DFT results

formula & space group & system & theory & ΔE$_f$ [eV per atom] & experiment \\
\hline
CsLi$_2$I$_3$ & Cmcm & - & DFT (r2SCAN) & -1.51 & - \\
Zn23GeMo8N32 & P1 & no spin & r2SCANh & -0.32 & - \\
VRe2 & I4/mmm & - & DFT (r2SCAN) & -0.25 & - \\
AlW$_3$Te$_6$ & Imm2 & - & r2SCAN+rVV10 & -0.01 & - \\
GeH2TeO6 & P1 & - & r2SCAN+rVV10 & -1.25 & - \\
Ag$_2$Te & Fd$\bar{3}$m & - & r2SCAN+rVV10 & 0.09 & Ag2Te (P21/c): formation enthalpy = -37.3 kJ/mol \\
Ba$_6$Ca$_2$Bi$_3$AsSe$_2$ & C2 & - & DFT (r2SCAN) & -1.50 & - \\
CsK$_2$SiF$_7$ & P4/mbm & - & r2SCAN+rVV10 & -3.38 & - \\
AgIn7Ge7O24(SO4) & P1 & - & DFT (r2SCAN) & -1.70 & - \\
LaPd$_2$Sn & Pmma & - & DFT (r2SCAN) & -0.86 & - \\
ZnRe$_2$N$_4$ & Imm2 & - & DFT (r2SCAN) & -0.08 & - \\
Hf$_6$Zr$_8$N$_{19}$ & C2/m & - & DFT (r2SCAN) & -1.76 & - \\
TbPtSn & P-62m & - & DFT (PBEsol) & -1.12 & - \\
V$_5$O$_{12}$ & P2$_1$/c & - & r2SCAN+U & -2.30 & - \\
Cd$_{31}$Be$_7$Ga$_2$S$_{40}$ & P1 & - & r2SCANh & -0.86 & - \\
MoNiP$_2$ & P6$_3$/mmc & - & DFT (r2SCAN) & -0.63 & - \\
NaPtRhO$_4$ & Pnma & - & DFT (r2SCAN) & -1.05 & - \\
WO3 & P-421m & - & DFT (r2SCAN) & -2.28 & WO3 (monoclinic, P21/c): formation enthalpy = -842.7 kJ/mol (298 K) \\
MnCo$_{10}$Al$_9$ & P1 & - & DFT (r2SCAN) & -0.43 & - \\
VMoC & Pca2$_1$ & - & DFT (r2SCAN) & -0.39 & - \\
Ba$_5$Ta$_{24}$O$_{63}$(BO$_3$) & P1 & - & DFT (r2SCAN) & -3.12 & - \\
MoGaB & Cmcm & - & DFT (r2SCAN) & -0.32 & - \\
Al$_4$Si$_3$O$_{12}$ & C2/c & - & DFT (r2SCAN) & -3.09 & - \\
Na$_2$Nb$_3$O$_6$ & P6$_3$/mcm & - & SCAN & -2.58 & - \\
Sr7Ag7CuHg(AsO4)8 & P1 & - & r2SCANh & -1.70 & - \\
Bi14O20(SO4) & Cm & - & hybrid DFT (HSE06) & -1.18 & - \\
Ba$_3$PON$_3$ & P2$_1$3 & - & DFT (r2SCAN) & -1.46 & - \\
La$_{23}$RuO$_{24}$(O$_2$)$_{12}$ & Pm & - & DFT (r2SCAN) & -3.01 & - \\
Ta$_2$OsAu & P4/nmm & - & DFT (r2SCAN) & -0.23 & - \\
Li2Ca4SiTe3 & Pmmn & - & DFT (r2SCAN) & -1.23 & - \\
MgGa$_2$N$_2$ & P6$_3$/mmc & - & DFT (r2SCAN) & -0.66 & - \\
Mg$_4$ZrS$_5$ & P6$_3$/mmc & - & DFT (r2SCAN) & -1.68 & - \\